DFT results

Crystal & Space group & Case & Functional & Remark & Result & measured \\
\hline
Ir$_2$WO$_6$ & #162 & - & r2SCAN+U & - & bulk modulus K 280 GPa & - \\
ZnBeP2ON4 & Cmc21 & (021) surface & DFT (r2SCAN) & may be polar & surface energy 1.65 J/m² & - \\
Au$_2$SbAsTe$_2$ & #1 & - & r2SCAN+rVV10 & - & calculated E$_g$ 0.00 eV & - \\
TiBeB & #194 & - & DFT (r2SCAN) & - & crystal density 3.87 g/cm^3; ΔE vs. competing phases 97 meV/atom; cohesive energy E$_c$ 5.48 eV per atom; density of states at the Fermi level 0.44 per eV per atom & - \\
Sr$_2$Bi$_2$ZnTi$_3$O$_{12}$ & #8 & - & r2SCANh & - & crystal density 6.19 g/cm^3; ΔE vs. competing phases 36 meV/atom & - \\
Mg3As2I12 & P-3 & (11-24) surface & DFT (r2SCAN) & - & surface energy 0.10 J/m² & - \\
CaLa$_3$Rh$_8$ & #160 & - & DFT (r2SCAN) & - & crystal density 9.60 g/cm^3; ΔE vs. competing phases -2 meV/atom; cohesive energy E$_c$ 5.44 eV per atom; density of states at the Fermi level 0.61 per eV per atom & - \\
CuScTe2 & P3m1 & temperature: 900, bands: hse06, carriers: electrons, doping: 19 & AMSET without the carriers' screening of phonons (r2SCAN's bands fitted to HSE06's, with spin-orbit coupling) & - & AMSET-predicted Seebeck coefficient α at 900 K for 10¹⁹ cm⁻³ electron doping -449 μV/K; AMSET-calculated power factor (PF) at 900 K, maximised over electron concentration 40.9 μW/(cm K²); (S²σ)_max along the best-performing axis (n-type, T = 900 K, AMSET) 59.1 μW/(cm K²); AMSET n-type PF_best/PF_worst at 900 K and the optimal doping for the best axis 11.5; maximum figure of merit zT under electron doping at 900 K using an assumed lattice thermal conductivity 1.70 & - \\
Rb2BiTaO6 & Fm-3m & - & hybrid DFT (HSE06) & - & magnetic moment 0.00 μB/atom & - \\
Sr2MgCdSn4O12 & R3 & - & hybrid DFT (HSE06) & - & V/N 13.3 A^3/atom & - \\
Na2Zn4W4SiO16F6 & C2/m & no spin & r2SCANh & - & V/N 11.5 A^3/atom & - \\
Sc7B8O3 & P-6m2 & - & phonons alone in r2SCAN, at 300 K & - & electronic mean free path ℓ at T = 300 K from r²SCAN, with any spin–orbit coupling correction included 11.2 nm; ρ$_{ph}$(300 K) 23.89 μΩ·cm & - \\
ScHf$_2$N$_3$ & #71 & - & DFT (PBEsol) & - & V/N 11.3 A^3/atom & - \\
CoSc$_3$O$_6$ & #148 & temperature: 300 & Boltzmann equation in r2SCAN & - & Tr(κ$_L$)/3 (r2SCAN, T = 300 K) 20.0 W/mK; smallest principal value of the lattice thermal conductivity tensor at 300 K from the Boltzmann transport equation with r²SCAN 18.19 W/mK; ratio of κ$_L$ in the most conductive direction to that in the least conductive at 300 K (Boltzmann transport, r²SCAN) 1.15; mean phonon Γ/ω at 300 K (r2SCAN BTE) 0.84 %; wave-like tunneling fraction of the lattice thermal conductivity at 300 K from the Boltzmann transport equation with r2SCAN 3.02 % & - \\
half-Heusler HfNiSi(111) surface & - & spin polarization neglected & DFT (r2SCAN) & - & surface energy 2.28 J/m² & - \\
Cs$_2$CaGeCl$_6$ & #225 & gap: G0W0 & derived from HSE06, and from the Bethe-Salpeter equation (on r2SCAN's bands, from G0W0's gap), with any spin-orbit correction & - & lowest bright exciton energy (incl. any SOC shift) 5.24 eV & - \\
CaMg2Pd & Cmcm & - & DFT (r2SCAN) & - & Fermi velocity 6.67 10⁵ m/s & - \\
LiMg$_2$SbP & #71 & - & rev-vdW-DF2 & - & E$_{form}$ -0.52 eV per atom & - \\
Li$_5$Ge$_4$ & #38 & wavelength: 633, thickness: 10 & PBEsol, from the optical spectrum & - & plasma frequency of the conduction electrons 7.50 eV & - \\
Ir2SnSb4Te & Pnnm & temperature: 900, doping: 20 & DFT (r2SCAN) & - & n-type Fermi surface complexity factor N$_v$*K* at 10²⁰ cm⁻³ and 900 K 1.0; ratio of the maximum n-type power factor along the best axis to the worst-axis power factor at the same carrier concentration and 900 K 1.4; complexity factor N$_v$*K* at a hole doping level of 10²⁰ cm⁻³ and T = 900 K 0.4; p-type power factor anisotropy at 900 K (best-axis peak over worst-axis value at the same doping) 1.2; two-signed Seebeck coefficient at 900 K -129 μV/K & - \\
ZnBe2Se2S & Imm2 & (312) surface & DFT (r2SCAN) & - & surface energy 0.55 J/m² & - \\
IrAl$_4$ & #12 & - & DFT (r2SCAN) & - & E$_{form}$ -0.52 eV per atom & - \\
Ni$_5$Si$_3$(33$\bar{1}$) surface & #15 & spin polarization neglected & DFT (r2SCAN) & - & surface energy 1.90 J/m² & - \\
TiRuGe & P-62m & - & DFT (r2SCAN) & - & intermediate principal plasma energy normalized to the largest 0.38; planar-surface α$_s$ 42 %; light transmittance τ$_v$ of a layer of thickness 10 nm under daylight illumination 13 %; −Re(ε)/Im(ε) at a wavelength of 633 nm 0.00; R(633 nm) 55 %; polarised reflectance contrast ΔR at 633 nm 9 points & - \\
Nb$_6$InGa & #200 & - & DFT (r2SCAN) & - & crystal density 8.58 g/cm^3; ΔE vs. competing phases 50 meV/atom; cohesive energy E$_c$ 5.61 eV per atom; density of states at the Fermi level 1.57 per eV per atom & - \\
TeI2 & P42/mnm & - & DFT (r2SCAN) & - & E$_{form}$ -0.02 eV per atom & - \\
CSe2 & Cmce & (111) surface & r2SCAN+rVV10 & - & surface energy 0.12 J/m² & - \\
Pa$_2$NiB$_{10}$ & #55 & - & DFT (r2SCAN) & - & E$_{form}$ -0.57 eV per atom & - \\
θ-aluminum(III) oxide & - & temperature: 300, grain: 1 & hybrid DFT (HSE06) & - & HSE06 BTE lattice thermal conductivity κ$_L$ in the best-conducting direction at 300 K 47.81 W/mK; direction-averaged LTC in the isotopically pure limit at 300 K (phonon BTE at the HSE06 level) 36.64 W/mK; 4-phonon scattering normalised by total scattering for heat-transporting modes at 300 K (phonon Boltzmann equation, HSE06 hybrid DFT) 3.3 %; phonon MFP at 50% of cumulative κ$_L$ at 300 K from the HSE06 Boltzmann transport equation 49.7 nm; a-axis lattice thermal conductivity at 300 K (BTE, HSE06) 27.34 W/mK; lattice thermal conductivity along the b axis at 300 K from the Boltzmann transport equation with HSE06 47.81 W/mK & Al2O3 (R-3c): thermal conductivity = 36.3 W/(m K) (in the basal plane, 295 K, beam-offset frequency-domain thermoreflectance) \\
MgBeS2 & I-42d & - & hybrid DFT (HSE06) & - & V/N 18.1 A^3/atom & - \\
lanthanum indium oxide & #185 & - & hybrid DFT (HSE06) & - & magnetic moment 0.00 μB/atom & - \\
GaAsO4 & Cmmm & - & hybrid DFT (HSE06) & - & calculated direct band gap 2.82 eV; calculated electronic band gap E$_g$ with SOC included 2.82 eV & - \\